Simulation summary

ScSbTe3 (space group P2_1/m)
functional: HSE06
calculated band gap: 0.88 eV

Ag2SeO4 (space group Fddd)
functional: HSE06
calculated band gap: 2.07 eV

NbSc16Bi15O48 (space group P1)
functional: r²SCAN
calculated band gap: 0.79 eV

Ag3PTe4 (space group Pmn2_1)
functional: HSE06
calculated band gap: 0.64 eV

BaTe2S (space group P-421m)
functional: HSE06
calculated band gap: 0.89 eV

Hf2AgN (space group P63/mmc)
functional: r²SCAN
calculated band gap: 0.00 eV

perovskite GaHoO3
functional: DD-r2SCANH
remark: 4f levels left out
calculated band gap: 6.89 eV

ε-V4Ag2O11 (space group C2/m)
functional: DD-r2SCANH with spin-orbit coupling
calculated band gap: 1.98 eV
observed: V4Ag2O11 (C2/m): band gap 2.1 eV (nanostructure, UV-vis absorption)

BiCuS (space group Pnma)
functional: HSE06
calculated band gap: 0.36 eV

WIn2O6 (space group P2_12_12_1)
functional: HSE06
calculated band gap: 4.21 eV

DyAsO4 (space group I41/amd), start: r²SCAN
functional: GW (G0W0 from r2SCAN)
remark: 4f levels left out
calculated band gap: 7.16 eV

TaON (space group C2/m)
functional: r²SCAN
calculated band gap: 2.63 eV
observed: optical gap 2.15 eV (roughly, at an unstated temperature)

Sc7Mg48YLi8O64 (space group I4/mmm)
functional: HSE06
calculated band gap: 6.13 eV

AlSiSe3 (space group P-31m)
functional: G0W0 with spin-orbit coupling
calculated band gap: 2.92 eV

ReSn6La17O36 (space group P1)
functional: HSE06
calculated band gap: 1.88 eV

KPd2Sb (space group Pnma)
functional: r²SCAN
calculated band gap: 0.00 eV